| compound | symmetry | case | theory | remark | maximum zone-center phonon frequency (no LO-TO splitting) [cm-1] | expt. |
|---|---|---|---|---|---|---|
| In3PAsSb | Imm2 | - | revPBE+D3(BJ) | without LO-TO splitting | 297 | - |
| Sn3Al | P-6m2 | - | SevenNet-l3i5 (machine-learned potential) | doubtful: it relaxed to a cell whose proportions differ from the given one's by over 8%; without LO-TO splitting | 154 | - |
| Ge3Si | R3m | +1.2% shear strain between [0001] and [11-20] | GFN1-xTB (tight binding) | without LO-TO splitting | 324 | - |
| AlTlSb<sub>2</sub> | No. 115 | +1.5% shear strain between [100] and [001] | PBEsol | without LO-TO splitting | 290 | - |
| ZrGeN2 | P4/mmm | - | PBEsol | without LO-TO splitting | 457 | - |
| Zn<sub>2</sub>CdMgO<sub>4</sub> | No. 6 | - | MACE-MPA-0 (machine-learned potential) | without LO-TO splitting | 547 | - |
| In<sub>3</sub>AsSb<sub>2</sub> | No. 44 | - | PET-OMAD-S (machine-learned potential) | without LO-TO splitting | 208 | - |
| beta-HgS | F-43m | - | LAK | without LO-TO splitting | 135 | HgS (F-43m): highest zone-centre phonon 177 cm⁻¹ (film, optical spectra) |
| BaSe<sub>3</sub> (barium triselenide) | No. 113 | +3% uniaxial strain along [100] | PBEsol | without LO-TO splitting | 242 | - |
| rutile (titania) | - | +1.5% biaxial strain in the (001) plane | PBEsol | without LO-TO splitting | 769 | unstrained TiO2 (P42/mnm): highest zone-centre phonon 828 cm⁻¹ (300 K, polarised Raman) |
| TiSi | Cmmm | +3% biaxial strain in the (001) plane, other dimensions held | PBEsol | without LO-TO splitting | 340 | - |
| MgSiN<sub>2</sub> (magnesium silicon nitride) | No. 156 | - | PBE | without LO-TO splitting | 1024 | MgSiN2 (wurtzite-derived orthorhombic, Pna21): highest zone-centre phonon 1026 cm⁻¹ (powder, Raman) |
| Ag3Cu2NiSn2 | Pm | - | PET-OMat-S (machine-learned potential) | without LO-TO splitting | 185 | - |
| ZnHgTe<sub>2</sub> | No. 156 | +0.5% uniaxial strain along [0001] | PBEsol | without LO-TO splitting | 171 | - |
| ScGe2TaO6 | Pmm2 | - | SevenNet-0 (machine-learned potential) | without LO-TO splitting | 823 | - |
| Nb<sub>2</sub>AsP | No. 44 | +0.5% uniaxial strain along [100] | PBE | without LO-TO splitting | 365 | - |
| Ta<sub>2</sub>Zr | No. 139 | +3% uniaxial strain along [001] | EAM (force field) | without LO-TO splitting | 178 | - |
| Hg<sub>2</sub>STe | No. 123 | on the lattice of Eu2STe | PBE | without LO-TO splitting | 104 | - |
| CaBaF<sub>2</sub>Cl<sub>2</sub> | No. 99 | +0.8% uniaxial strain along [001] | LDA | without LO-TO splitting | 322 | - |
| ThLi<sub>2</sub>N<sub>2</sub> | No. 147 | at 9 GPa | PBEsol | without LO-TO splitting | 616 | - |
| CsCl-type IrLu | - | - | PET-OMAD-S (machine-learned potential) | without LO-TO splitting | 126 | - |
| TiN (titanium mononitride) | - | - | RPBE | without LO-TO splitting | 492 | - |
| CsMgF3 | Pm-3m | - | PBE | without LO-TO splitting | 290 | - |
| Ga<sub>5</sub>BN<sub>4</sub>P<sub>2</sub> | No. 156 | - | PET-OMAD-S (machine-learned potential) | without LO-TO splitting | 883 | - |